First-principles data

compound  symmetry  case  functional  remark  result  lab value
tetragonal BaTiO3  P4mm  -  PBEsol+U  doubtful; without LO-TO splitting  top zone-centre optical mode 478 cm-1  highest zone-centre phonon 520 cm⁻¹ (tetragonal perovskite, powder, 300 K, Raman spectroscopy)
titania (TiO2)  P3_221, No. 154  on the lattice of GeO2  PBE  without LO-TO splitting  top zone-centre optical mode 888 cm-1  unstrained TiO2 (rutile, P42/mnm): highest zone-centre phonon 24.78 THz (B2g mode, Raman scattering)
FeCo2NiB2  Cm, No. 8  +2% biaxial strain in the (001) plane  PBE  doubtful  distance from nickel to the furthest atom in its first coordination sphere 2.725 angstrom  -
silicon dioxide (SiO2)  C2/c, No. 15  -1.5% uniaxial strain along [010]  Tersoff (force field)  -  energy difference ΔE with respect to the unstrained lattice 0.746 meV per atom; axial stress under uniaxial loading (tensile positive) -0.990 GPa  -
In4Al3P7  R3m, No. 160  -  PET-MAD-S 1.6 (machine-learned potential)  -  volume 23.4 Å³/atom  -
Hf2TiMoN4  R3m, No. 160  +0.75% biaxial strain in the (11-20) plane  PBE  -  unit cell dimension c 30.66 angstrom; density ρ 10.63 g/cc; mean NN distance 2.194 angstrom; shortest Mo–neighbor distance in the first coordination shell 2.198 angstrom; distance from molybdenum to the furthest atom in its first coordination sphere 2.239 angstrom; perpendicular strain ε_⊥ along the (11-20) normal -0.646 %  -
rock-salt rubidium fluoride  Fm-3m, No. 225  -  HSE06@PBE  -  computed band gap 7.56 eV  band gap 10.3 eV (rock salt, mostly low-temperature values)
BaSi6N8  Imm2, No. 44  -  PBEsol  -  volume 12.0 Å³/atom  -
AlTaO4  I-4m2  -  PBE  -  density ρ 6.394 g/cc; mean NN distance 1.951 angstrom; lattice parameter along the a axis 3.838 angstrom; unit cell dimension c 9.586 angstrom; average nearest-neighbor distance at the 4-coordinate Al site 1.948 angstrom  AlTaO4 (alumotantite, Pbcn): density 7.47 g/cm³
HfTaTe4  -  isolated sheet  PBEsol  -  computed band gap 0.00 eV  -
Ca2SiN2Cl2  C2/m, No. 12  at 2 GPa  PBE  -  lattice parameter along the a axis 10.67 angstrom; lattice constant b 3.886 angstrom; unit cell dimension c 6.689 angstrom; density ρ 2.533 g/cc; mean NN distance 2.159 angstrom; average nearest-neighbor distance at the 3-coordinate Ca site 2.382 angstrom  -
LaScAl2O6  P4/mmm  -  MACE-MPA-0 (machine-learned potential)  without LO-TO splitting  top zone-centre optical mode 852 cm-1  -